Computed values

orthorhombic Cl1 Cs1 I2 Pb1 [Pmn21]
functional: TM
remark: doubtful: it includes the strain energy of another functional's geometry
heat of formation: -1.4 eV/atom

trigonal As1 Cu1 Mg1 [P3m1]
functional: DFT (PBEsol)
mean atomic volume: 18 Å³ per atom
lab value: As1 Cu1 Mg1 (P4/nmm): volume = 16.31 Å³/atom (diffraction)

tetragonal antiperovskite Li2HOCl, 2D slab, layer count 2
functional: HSE06+D3(BJ)
remark: doubtful
ionization potential: 9.6 eV

rhombohedral Bi1 In2 O6 Sb1 [R3]
functional: MACE-MPA-0 (machine-learned potential)
heat of formation: -1.5 eV/atom

monoclinic Br5 Na2 Tl3 [C2/m]
functional: GAM
hole effective mass (harmonic mean over directions): 1.141 m0

rhombohedral Cs3 Gd4 Rb1 Se8 [R-3m]
functional: r2SCAN meta-GGA
hole effective mass (harmonic mean over directions): 0.446 m0
shear modulus (VRH average): 22.35 GPa
VRH-averaged elastic modulus E: 55.87 GPa
elastic constant C11: 69.34 GPa
elastic constant C12: 19.42 GPa
elastic constant C13: 21.89 GPa

MgPbF6 [R-3], In substituting for Pb, 1 in 4
functional: AM05
net spin magnetisation per cell: 1 Bohr magnetons
maximum spin magnetic moment on a single atom: 0.123 Bohr magnetons

triclinic ordered WS1.5Se0.5 [P1]
functional: r²SCAN+D3(BJ)
lattice parameter a: 5.543 Å
unit-cell parameter b: 6.399 Å
lattice constant c: 6.568 Å

monoclinic ordered PtS1.5Se0.5 [Cm], 2D slab, 1-layer
functional: r²SCAN+D3(BJ)+SOC
remark: doubtful
ionization potential: 6.5 eV

tetragonal Fe3 Ni3 Pd2 Pt2 [P4mm], Co_Ni center (next to 4 Fe, 4 Ni and 4 Pt), dopant: Co, 16.7%
functional: v2-sregTM
electronic DOS in a window of about ±0.4 eV centered on the Fermi energy: 0.884 states/eV per atom
spin polarization around the Fermi energy: -53.56 %
net spin magnetisation per cell: 25.64 Bohr magnetons
maximum spin magnetic moment on a single atom: 3.012 Bohr magnetons

D022 MoNi3 [I4/mmm]
functional: HISS
electronic DOS in a window of about ±0.2 eV centered on the Fermi energy: 0.496 states/eV per atom
mean Fermi velocity ⟨v_F⟩: 4.872 10⁵ m/s

orthorhombic Cr1 Mo1 Ti1 V5 [Immm]
functional: r2SCAN meta-GGA
crystal density: 6.844 g cm⁻³
average nearest-neighbor distance: 2.609 Å
mean interatomic distance between molybdenum and its 8 nearest neighbouring atoms: 2.609 Å
mean interatomic distance between chromium and its 8 nearest neighbouring atoms: 2.609 Å

cubic B1 N1 [F-43m], Hg_B center, substitution level 1/27
functional: r2SCAN meta-GGA
substitution energy E_sub: 15.3 eV

InAl2As2Sb [P3m1], neutral Sb vacancy (next to 1 Al and 3 In), 48-atom cell
functional: HSEsol
remark: doubtful
net spin magnetisation per cell: 0.031 Bohr magnetons
maximum spin magnetic moment on a single atom: 0.016 Bohr magnetons

hexagonal Bi1 Pt2 Sb1 [P-6m2], neutral V_Bi center, 32-atom simulation cell, with respect to the elemental phases
functional: PET-MAD-S 1.6 (machine-learned potential)
formation energy: 1.9 eV

BaSrSO [I-4m2]
functional: DFT (PBEsol)
hole effective mass (harmonic mean over directions): 0.662 m0
maximum zone-centre phonon frequency ω_max of the modelled cell: 366.6 cm^-1